Computed values

C10H8FNO2S (P-1) by SevenNet-0+D3(BJ) (machine-learned potential) → volume 10.3 Å³ per atom [experiment: volume = 10.51 Å³/atom (113 K, diffraction)]
Ca3ZnO (Pm-3m), (110) biaxial strain, ε = +2% by DFT (PBEsol) → volume 22.3 Å³ per atom
diamond cubic Si (Fd-3m) by Tersoff (force field) → volume 20.0 Å³ per atom [experiment: volume = 20.02 Å³/atom (298 K, diffraction)]
ordered HgSe0.8Te0.2 (R3m) by SevenNet-0 (machine-learned potential) → volume 32.0 Å³ per atom
MgMnAu2 (Fm-3m) by SevenNet-l3i5 (machine-learned potential) → volume 17.1 Å³ per atom
CaPtGa6 (P4/mmm), (001) biaxial strain, ε = -1% by DFT (PBEsol) → volume 18.7 Å³ per atom
La2Fe2CoPtB4 (C222), -1.5% [001] uniaxial strain by DFT (PBEsol) → volume 13.6 Å³ per atom
IrO3 (R-3c) by r2SCAN meta-GGA → volume 10.7 Å³ per atom
Y2Co5P2 (P4/mmm) by DFT (PBEsol) → volume 13.5 Å³ per atom
NbW2Pt2Al4 (C222), at 4 gigapascals by r2SCAN meta-GGA → volume 15.2 Å³ per atom
TiTaRe4 (F-43m) by SOGGA → volume 15.9 Å³ per atom
U2CoS5 (C2/c), +1.5% biaxial strain in the (001) plane by PET-OMat-S (machine-learned potential) → volume 19.0 Å³ per atom